DFT results

Task: estimate the PET-OMat-S (machine-learned potential) result for SnSi3C2Ge2 (space group Cmm2) (at 2.5 GPa).
Answer: V/N 16.3 Å³/atom

Q: What does PET-MAD-S 1.6 (machine-learned potential) give for AgAl₅Te₈ (space group F4̄3m)?
A: The lowest zone-centre optic mode frequency (negative when imaginary) is 53.32 1/cm.

Task: estimate the PBE+U result for CsZnVF₆ (space group Imma).
Answer: a-axis lattice constant 7.417 Å, unit cell dimension b 7.626 Å and unit-cell parameter c 10.66 Å

Task: estimate the BLYP result for ordered PbS₀.₂Se₀.₂Te₀.₆ (space group I4mm).
Answer: V/N 37.0 Å³/atom

Q: What does rev-vdW-DF2 give for CdP₂SnS₆ (space group R3̄) (R3̄ chemical order, 0% hetero-pairs)?
A: The computed band gap is 0.85 eV.

Task: estimate the PBEsol result for L21 VMn₂Al (remark: doubtful).
Answer: lowest zone-centre optic mode frequency (negative when imaginary) 256.3 1/cm

Task: estimate the AM05 result for CaSrSn2Se6 (space group Imm2).
Answer: V/N 28.4 Å³/atom

Q: What does B3PW91 give for ordered HgS₀.₅Se₀.₅ (space group P3m1)?
A: The computed band gap is 0.00 eV.

Q: What does PET-OMAD-S (machine-learned potential) give for yttrium disilicide (YSi₂) (space group P6/mmm) (+3% (0001) biaxial strain, out-of-plane dimension fixed) (remark: without LO-TO splitting)?
A: The highest-frequency Γ mode without LO–TO splitting is 350 1/cm.

Task: estimate the PBE result for BiCuSeO (space group P4/nmm) (at 8 GPa).
Answer: a-axis lattice constant 3.882 Å, unit-cell parameter c 8.663 Å, crystallographic density D_x 9.350 g cm⁻³, mean nearest-neighbour (NN) spacing 2.396 Å, shortest Cu–X distance (X in the first shell) 2.475 Å and d_max from Cu to its first coordination shell 2.745 Å
Measurements on BiCuSeO (P4/nmm) at ambient pressure find a = 3.929, c = 8.929 Å (powder XRD). Measurements on BiCuSeO (ZrCuSiAs type, P4/nmm) at ambient pressure find a density of 8.9 g/cm³ (298 K, theoretical density from lattice parameters).

Q: What does MACE-MPA-0 (machine-learned potential) give for ordered In₀.₅Ga₀.₅P₀.₅Sb₀.₅ (space group R3m)?
A: The V/N is 28.0 Å³/atom.

Q: What does PBE give for manganese tetraphosphide (MnP₄) (space group I4/mmm) (optimized from an Immm cell) (remark: not the ground state)?
A: The V/N is 15.4 Å³/atom.
When MnP4 (P-1) is measured, the volume is 14.61 Å³/atom (diffraction).

Q: What does rev-vdW-DF2 give for selenium (Se) (space group C2/m)?
A: The V/N is 22.7 Å³/atom.
Measurements on Se (P21/c) find a volume of 28.47 Å³/atom (173 K, diffraction).

Q: What does PET-OMAD-S (machine-learned potential) give for TlAlPAs (space group R3m)?
A: The lowest zone-centre optic mode frequency (negative when imaginary) is 45.94 1/cm.

Q: What does PBEsol give for rutile HfO2 (space group P42/mnm)?
A: The computed lowest direct bandgap is 3.893 eV.
In experiments on HfO2 (phase not stated), the smallest direct gap is 5.9 eV.

Q: What does PBE give for ordered ZnGa₀.₅Al₁.₅O₄ (space group Cm) (+1.5% (001) biaxial strain, out-of-plane dimension fixed) (remark: doubtful)?
A: The hole effective mass (harmonic mean over directions) is 1.465 m_0.